| compound | space group | system | method | remark | result | expt. |
|---|---|---|---|---|---|---|
| In2AlP2As | Cm | on the lattice of In2GaP2As | PBEsol | - | bulk modulus K 69 GPa | - |
| HfSr₃GeO₇ | No. 107 | - | r2SCAN | doubtful | directional harmonic mean hole mass ⟨1/mh*⟩⁻¹ 1.533 m_e | - |
| CaAgF4 | I4/mcm | - | SevenNet-l3i5 (machine-learned potential) | - | formation energy -2.58 eV/atom | - |
| RhNiAl₃ | No. 156 | - | PBEsol | - | elastic stiffness coefficient c33 297.1 GPa; elastic stiffness coefficient c44 77.93 GPa; Poisson's ratio νH in the Hill approximation 0.281; isotropic aggregate VP 6.695 km/s; vt (polycrystal) 3.695 km/s; Debye characteristic temperature from elastic data 503.6 K | - |
| NiLiC₂O₆ | No. 148 | - | HSEsol | - | largest local magnetic moment (spin contribution) 1.439 μ_B | - |
| Hf3Al | Pm-3n | - | PET-OMat-S (machine-learned potential) | - | isotropic aggregate VP 4.010 km/s; vt (polycrystal) 2.220 km/s; Debye characteristic temperature from elastic data 268.6 K | - |
| AlHg₅Ag₄ | No. 123 | - | PBEsol | - | average DOS within approximately ±0.2 eV of the Fermi level 0.285 states/eV per atom | - |
| Al₄In₂AsPSb₄ | No. 8 | - | HSE06 | - | calculated band gap 0.34 eV | - |
| Hg₄Cd₂S₅Se | No. 156 | - | HSE06 | - | calculated band gap 0.71 eV | - |
| GeGaPSe | No. 156 | - | r²SCAN+D3(BJ) | - | directional harmonic mean hole mass ⟨1/mh*⟩⁻¹ 0.255 m_e; G_VRH 24.30 GPa; modulus of elasticity (Hill average) 59.71 GPa; elastic stiffness coefficient c11 132.3 GPa; elastic stiffness coefficient c12 28.66 GPa | - |
| Ir2CuAl4 | R-3m | - | PBEsol | - | average DOS within approximately ±0.2 eV of the Fermi level 0.261 states/eV per atom | - |
| D022 TiAl3 | I4/mmm | - | r2SCAN | - | elastic stiffness coefficient c13 49.88 GPa; elastic stiffness coefficient c33 235.7 GPa; elastic stiffness coefficient c44 104.1 GPa; Poisson's ratio νH in the Hill approximation 0.173; isotropic aggregate VP 8.452 km/s; vt (polycrystal) 5.316 km/s | C13 = 45.5 GPa (tetragonal, single crystal), C33 = 217.5 GPa (tetragonal, single crystal), C44 = 92 GPa (tetragonal, single crystal), Poisson's ratio = 0.16 (single crystal) |
| PtCo | No. 166 | at 9 GPa | SCAN | - | net magnetization 1.07 μ_B/atom | PtCo (CuAu type, P4/mmm) at ambient pressure: saturation moment per atom = 1 μB (0 K, ordered state) |
| ZnS | P3m1 | at 6 GPa | WC | - | calculated band gap 2.16 eV | ZnS (cubic, F-43m) at ambient pressure: band gap = 3.68 eV (298 K) |
| Ni₂Mn | No. 62 | on the lattice of MnPd2 | PBEsol | - | net magnetization 0.00 μ_B/atom | - |
| In₃BN₂P₂ | No. 156 | -3.6% biaxial strain in the (0001) plane | LDA | - | average DOS within approximately ±0.2 eV of the Fermi level 0.148 states/eV per atom | - |